Calculated properties

ordered AlP0.4As0.4Sb0.2 (R3m, No. 160) | r²SCAN | lowest Γ-point phonon frequency excluding acoustic modes (imaginary reported as negative) 49.67 1/cm
HfTeH2 (I4mm, No. 107) | LDA+SOC (remark: doubtful: the gap is so narrow that the bands may be inverted) | average electron effective mass 0.39 mₑ
VFeO4 (F222, No. 22), in the FeNbO4 lattice | r2SCAN+rVV10 | largest local spin magnetic moment μ_spin 3.957 μ_B; vs measured: unstrained VFeO4 (P-1): ordered moment = 4.51 μB (for Fe, the largest of three sites, along the ellipse's major axis, at 2 K, by neutron diffraction)
RuB (P63/mmc, No. 194) | MN15-L | electronic DOS in a window of about ±0.2 eV centered on the Fermi energy 0.232 states/eV per atom | mean carrier speed at the Fermi energy 7.336 10⁵ m/s
ordered Ga0.5Al0.5Te0.125Se0.875 (P3m1, No. 156) | rVV10 | cell volume per atom 26.4 Å3/atom
Pd4AuSn (C2/m), -0.75% uniaxial strain along [001] | HSE06 | cell volume per atom 16.0 Å3/atom
RbPN2 (Fd-3m, No. 227) | PBEsol | compression modulus 175 GPa
ZnLiNaGeSe4 (Pc, No. 7) | PBEsol+D3(BJ) | ΔEf -0.65 eV/atom
GaAl2B2P5 (Cm, No. 8) | DSH | calculated direct band gap 1.223 eV
W3Ta2Ti (P2/m, No. 10) | BEEF-vdW | electronic DOS in a window of about ±0.2 eV centered on the Fermi energy 1.002 states/eV per atom
Ni3Sn (P63/mmc), +1.6% biaxial strain in the (10-10) plane | r²SCAN | lowest Γ-point phonon frequency excluding acoustic modes (imaginary reported as negative) 99.88 1/cm
TaW5Ti2 (I4/mmm) | r2SCAN+SOC | ΔEf 0.00 eV/atom